Calculated properties

Compound & Space group & Case & Theory & Remark & Result & measured \\
\hline
GeSi$_{2}$ & P$\bar{3}$m1 & biaxially strained by +1.5% in the (0001) plane & HSE12 & - & computed direct gap E$_{g}$,dir 1.785 eV & - \\
Ru$_{2}$Al$_{3}$ & I4/mmm & under biaxial strain of -4.5% in the (110) plane, other dimensions fixed & r²SCAN & - & N(E) within ~0.2 eV of E$_{F}$ 0.215 states/eV per atom; E$_{strain}$ 92.34 meV per atom; average in-plane stress (tensile positive) -27.50 GPa & - \\
YSc$_{2}$AlN$_{4}$ & Cmmm & biaxially strained by +1.2% in the (010) plane & GGA-PBEsol & - & V/N 11.4 Å3/atom & - \\
CdZnSe$_{2}$ & P$\bar{4}$m2 & biaxially strained by +2% in the (001) plane & r2SCAN0 & - & computed direct gap E$_{g}$,dir 2.754 eV & unstrained CdZnSe2 (alloy, F-43m): band gap = 2.1 eV (experimental value quoted from Adachi's 2009 compilation) \\
Sc$_{6}$Co$_{2}$NiPt$_{3}$ & I4mm & - & PET-OMat-S (machine-learned potential) & - & K$_{0}$ 120 GPa & - \\
CuAgB$_{2}$S$_{4}$ & I$\bar{4}$ & biaxially strained by +2.4% in the (100) plane & HSE & - & lattice constant c 9.008 Å; calculated density 4.288 g/cm^3; ⟨d$_{NN}$⟩ 2.072 Å; minimum first-shell distance around S 1.946 Å; largest S–ligand distance in the first coordination shell 1.982 Å; ε$_{⊥}$ (normal to the (100) plane) -2.375 % & - \\
Ca$_{4}$N$_{2}$ClI & P$\bar{6}$m2 & under 2 GPa & HSE & - & lowest optical-branch frequency at the BZ center (negative for an imaginary mode) 65.99 cm⁻¹ & - \\
LiSb$_{3}$O$_{4}$Cl$_{2}$ & Amm2 & biaxially strained by +2% in the (100) plane & HSE & without LO-TO splitting & highest optical phonon frequency at Γ 586 cm⁻¹ & - \\
Zn2GeSiBiSb3 & P1 & - & LDA & - & computed bandgap energy 0.00 eV & - \\
MnBeZn$_{2}$O$_{4}$ & I$\bar{4}$2m & - & PET-OMat-S (machine-learned potential) & - & V/N 11.1 Å3/atom & - \\
Zr$_{5}$RuAl$_{4}$ & P4/mmm & - & HSE & - & N(E) within ~0.2 eV of E$_{F}$ 0.550 states/eV per atom & - \\
Mg3Cd2ZnS6 & P3m1 & - & GGA-PBEsol & without LO-TO splitting & highest optical phonon frequency at Γ 388 cm⁻¹ & - \\